At the PET-OMat-S (machine-learned potential) level, NbAgSi2 [P4/nmm, No. 129] shows a lowest optical phonon frequency at Γ (imaginary shown as negative) of -39.03 cm^-1.
According to SCAN, RaP2O6 [P-31m, No. 162] has an electron effective mass of 0.51 m_0.
At the HSE06 level, TaMoSi3C5 [P3m1, No. 156] (remark: doubtful: it includes the strain energy of another functional's geometry) shows a ΔHf of 0.03 eV per atom.
At the GGA-PBEsol level, CoFe7B4 [Amm2] shows a net magnetization of 1.02 μB/atom.
According to HSE06, AgCuCd4 [C2/m] has a mean density of states in a window of roughly ±0.2 eV centred on EF of 0.193 states/eV per atom.
According to SevenNet-0 (machine-learned potential), ScAuIn [P-62m, No. 189] has a bulk modulus K of 84 GPa.
At the r²SCAN level, Th4N2Bi2SO [C222, No. 21] (+0.5% (100) biaxial strain) shows a ΔE vs. the undeformed cell of 0.501 meV/atom and an avg. in-plane stress (+ = tension) of 0.808 GPa.
At the PET-OMat-S (machine-learned potential) level, Zr2IrNi [Amm2, No. 38] shows a bulk modulus K of 155 GPa.
According to HSEsol, Si2HCl5 [P21/c, No. 14] (external pressure of 0.5 GPa) has a calculated VBM–CBM gap of 5.86 eV.
At the HSE06 level, Ni3Ag3Ga2 [Pmmm] shows an atomic volume of 14.0 Å³ per atom.
According to HSE06, TiV3In2C2 [P3m1, No. 156] has a calculated VBM–CBM gap of 0.00 eV.
According to LDA, AuAsF4 [Pmn21, No. 31] has a mean density of states in a window of roughly ±0.4 eV centred on EF of 0.115 states/eV per atom.
At the LDA level, Sr2SiS4 [Ama2, No. 40] (remark: doubtful: it includes the strain energy of another functional's geometry) shows a ΔHf of -1.69 eV per atom.
At the GGA-PBEsol level, PtSn4-type IrSn4 (uniaxially strained by -1% along [001]) shows an atomic volume of 22.6 Å³ per atom. In the lab, unstrained IrSn4 (I41/acd) shows a volume of 22.66 Å³/atom (diffraction).
At the GGA-PBEsol level, Ca3ZrTiRuO9 [Amm2] (remark: doubtful) shows a ΔHf of -2.73 eV per atom.
According to SevenNet-0 (machine-learned potential), Pb6Cd4Se4TeS5 [Pm, No. 6] (uniaxially strained by -4.5% along [100]) has an atomic volume of 26.6 Å³ per atom.
At the MACE-MPA-0 (machine-learned potential) level, BaAgBi [P63/mmc, No. 194] (-1.5% (11-20) biaxial strain) shows an atomic volume of 32.9 Å³ per atom. As measured, unstrained BaAgBi (P63/mmc) has a volume of 32.17 Å³/atom (293 K, diffraction).
At the HSE06+D3 level, Ga3Se2S [P3m1, No. 156] (-1.5% (0001) biaxial strain) shows an out-of-plane strain ε⊥ for the (0001) orientation of 0.776 %.
According to r²SCAN, Hg3S2Se [R3m, No. 160] has a ΔHf of -0.23 eV per atom.
At the PET-OMAD-S (machine-learned potential) level, CsZnP [P-6m2, No. 187] (uniaxial ε_[1-100] = -2.4%, ε⊥ = 0) shows a ΔE vs. the undeformed cell of 4.853 meV/atom and a tension-positive uniaxial stress of -2.436 GPa.
At the DD-r2SCANH level, CaMgLa2O5 [Immm, No. 71] shows a calculated VBM–CBM gap of 4.95 eV.
At the HSE06 level, Cr5NiTe8 [P2/m] (remark: doubtful) shows a net magnetization of 1.01 μB/atom.
At the rev-vdW-DF2 level, Cu2BiSbS2Cl4 [Amm2] shows a ΔHf of -0.70 eV per atom.
According to r2SCAN-L, GeZrO3 [R3m, No. 160] has a direction-averaged hole mass mh (harmonic mean) of 1.578 m_0.
At the RPA@r2SCAN level, Mg2NiAg [Fm-3m] shows a ΔHf of -0.12 eV per atom.
At the GGA-PBEsol level, Zr3AlC [Pm-3m, No. 221] shows a mean density of states in a window of roughly ±0.2 eV centred on EF of 0.439 states/eV per atom, a modulus of rigidity (Hill average) of 87.67 GPa, a Hill-averaged Young's modulus of 219.1 GPa, an elastic stiffness c11 of 300.6 GPa, an elastic stiffness c12 of 68.28 GPa and an elastic stiffness c44 of 72.54 GPa.
At the HSE06 level, Zr4Ti2WBi [Amm2, No. 38] shows a ΔHf of 0.00 eV per atom.
At the r2SCAN+SOC level, AgSnBi [P-43m, No. 215] shows a mean density of states in a window of roughly ±0.4 eV centred on EF of 0.503 states/eV per atom.
At the SevenNet-0 (machine-learned potential) level, Ti2CuAl4 [R-3m, No. 166] (remark: doubtful: it relaxed to a cell whose proportions differ from the given one's by over 8%) shows an atomic volume of 15.7 Å³ per atom.
At the PET-OMat-S (machine-learned potential) level, Ta5Ga2C3 [R-3m, No. 166] shows an atomic volume of 13.8 Å³ per atom.
According to PBEsol+DMFT, Sc5Ni [C2/m, No. 12] has a maximum PM-phase persistent d-shell moment of 0.079 μ_B, a largest unscreened (instantaneous) d-shell local moment of 1.024 μ_B and a mass enhancement m*/m of 1.032.
According to GFN1-xTB (tight binding), Ga4NP3 [P3m1, No. 156] has an atomic volume of 20.3 Å³ per atom.